Calculations on L12 NbCo3 with PET-OMAD-S (machine-learned potential) yield a lowest optical phonon at the zone centre (negative if imaginary) of 201.4 cm⁻¹. With optB88-vdW, we obtain for Ga2NP [P-4m2] a volume of 15.9 Å³/atom. With DFT-LDA, we obtain for 2H-aluminum nitride (remark: without LO-TO splitting) a top optical phonon of 731 cm-1. Measurements on AlN (F-43m) find a highest zone-centre phonon of 646 cm⁻¹ (film, infrared spectroscopic ellipsometry). Calculations on Mg2ZrTiS6 [R3] with PET-OMat-S (machine-learned potential) yield an energy of formation of -1.37 eV/atom. Calculations on Mg2CdCaSe4 [Cm] ((001) biaxial strain, ε = +1%) with r2SCAN meta-GGA yield a longest distance from Mg to its first shell of neighbours of 2.650 Å and a strain normal to the (001) plane of -1.240 %. Calculations on Sc4Ga3N7 [Cm] with DFT (PBEsol) (remark: doubtful) yield a mean electron mass of 0.49 m_e. With PET-OMat-S (machine-learned potential), we obtain for Mo4Re [C2/m] a volume of 15.6 Å³/atom. With DFT (PBE), we obtain for LiBGeO4 [I-4] a lowest optical phonon at the zone centre (negative if imaginary) of 231.1 cm⁻¹, a mean electronic relative permittivity of 3.030, a long-wavelength refractive index (mean over directions) of 1.741 and a birefringence (extraordinary less ordinary index) of 0.016. Measurements on LiBGeO4 (I-4) find a refractive index of 1.6914 (at 589 nm, greatest principal value). Calculations on lead zirconate (PbZrO3) [Amm2] (-1% uniaxial deformation along [010]) with DFT (PBE) yield a hole mass (harmonic mean over directions) of 0.629 m_e, an energy relative to the unstrained cell of 0.862 meV/atom and a uniaxial stress, positive in tension of -1.715 GPa. Calculations on a two-dimensional structure of BaSnSe2Te with rev-vdW-DF2 yield a theoretical band gap of 0.00 eV. With DFT-LDA, we obtain for wurtzite cadmium selenide [P6_3mc] (-1.5% uniaxial deformation along [11-20]) a lattice constant a of 4.267 Å, a lattice constant c of 6.985 Å, a density of 5.837 g/cm³, a mean distance to the nearest neighbour of 2.603 Å, a shortest distance from Se to its first shell of neighbours of 2.603 Å and a longest distance from Se to its first shell of neighbours of 2.610 Å. When unstrained CdSe (hexagonal, P63mc) is measured, a = 4.299, c = 7.01 Å. When unstrained CdSe (wurtzite, P63mc) is measured, the density is 5.63 g/cm³. With DFT (PBEsol), we obtain for Ti2HfCN2 [Imm2] (+1% uniaxial deformation along [100]) a density of states within about 0.2 eV of the Fermi level of 0.362 states/eV per atom, an energy relative to the unstrained cell of 1.380 meV/atom and a uniaxial stress, positive in tension of 4.326 GPa. With r2SCAN meta-GGA, we obtain for Sr2TiSnO6 [P4/mmm] a volume of 12.7 Å³/atom. With PET-OMat-S (machine-learned potential), we obtain for Mg2GeSiN4 [Pc] (-0.75% uniaxial deformation along [010]) an energy relative to the unstrained cell of 0.457 meV/atom and a uniaxial stress, positive in tension of -1.691 GPa. With DFT-LDA, we obtain for α-Sr3P2O8 an energy of formation of -3.34 eV/atom. In experiments on it, the formation enthalpy is -980 kcal/mol (298 K). With PET-OMat-S (machine-learned potential), we obtain for Nb2WTaO8 [Pmmm] (remark: doubtful: it relaxed to a cell whose proportions differ from the given one's by over 8%) a lowest optical phonon at the zone centre (negative if imaginary) of 28.43 cm⁻¹. Calculations on Cu2GeSiO6 [R3] with MACE-MPA-0 (machine-learned potential) yield an elastic constant C11 of 312.0 GPa, an elastic constant C12 of 172.1 GPa, an elastic constant C13 of 109.1 GPa, an elastic constant C33 of 254.7 GPa and an elastic constant C44 of -18.22 GPa. Calculations on In2AlAsSb2 [P3m1] ((0001) biaxial strain, ε = +1%) with PET-OMat-S (machine-learned potential) (remark: without LO-TO splitting) yield a top optical phonon of 297 cm-1. With DFT (PBEsol), we obtain for CoAg2Cu [Pmm2] (at 6 GPa) a longest distance from Co to its first shell of neighbours of 2.748 Å and a change in volume of -3.703 %. Calculations on palmierite-type Ba3Nb2O8 (applied [0001]–[1-100] shear of +3.6%) with DFT (PBEsol) yield a theoretical smallest direct gap of 4.685 eV. Calculations on R8 silicon with GFN1-xTB (tight binding) (remark: doubtful: so small a gap may close between the k-points) yield a theoretical band gap of 0.02 eV. In the lab, Si (diamond structure, Fd-3m) shows a band gap of 1.11 eV. With DFT (PBEsol), we obtain for a two-dimensional structure of SnGeBi4S8 an ionization energy of 5.84 eV. With DFT-LDA, we obtain for wurtzite gallium nitride [P6_3mc] a theoretical smallest direct gap of 2.132 eV. Measurements on it find a band gap of 3.39 eV (2H, 300 K). With DFT-LDA, we obtain for wurtzite LiF [P63mc] a volume of 9.7 Å³/atom. Measurements on LiF (Fm-3m) find a volume of 8.17 Å³/atom (diffraction). With MACE-MPA-0 (machine-learned potential), we obtain for BaSrHfTiO6 [Pmmm] (-1.5% uniaxial deformation along [001]) an energy relative to the unstrained cell of 2.498 meV/atom and a uniaxial stress, positive in tension of -3.954 GPa. With r2SCAN+D3(BJ)-ATM, we obtain for antifluorite Rb2Se [Fm-3m] (+0.8% biaxial strain in the (110) plane) a volume of 42.9 Å³/atom. Experiment gives unstrained Rb2Se (Fm-3m) a volume of 42.97 Å³/atom (diffraction). With r2SCAN meta-GGA, we obtain for wurtzite beryllium sulfide a hole mass (harmonic mean over directions) of 0.585 m_e. With HSE06 hybrid DFT, we obtain for lanthanum oxyiodide (LaOI) [P4/nmm] a theoretical band gap of 4.78 eV. As measured, it has an optical gap of 4.82 eV (powder, diffuse reflectance edge). Calculations on In3P2As [P3m1] with r2SCAN meta-GGA yield a volume of 26.5 Å³/atom. With DFT-LDA, we obtain for 1T-titanium diselenide (at 3 GPa) a density of states within about 0.2 eV of the Fermi level of 0.321 states/eV per atom and a mean Fermi velocity of 4.826 10⁵ m/s. With DFT (PBEsol), we obtain for HfMoCN [P3m1] ((0001) biaxial strain, ε = -1.5%) a density of states within about 0.2 eV of the Fermi level of 0.321 states/eV per atom, a mean Fermi velocity of 4.025 10⁵ m/s, an energy relative to the unstrained cell of 10.40 meV/atom and a mean in-plane stress, positive in tension of -10.61 GPa. Calculations on Ti2HfMoC4 [C2/m] with rSCAN (remark: doubtful: it includes the strain energy of another functional's geometry) yield an energy of formation of -0.83 eV/atom.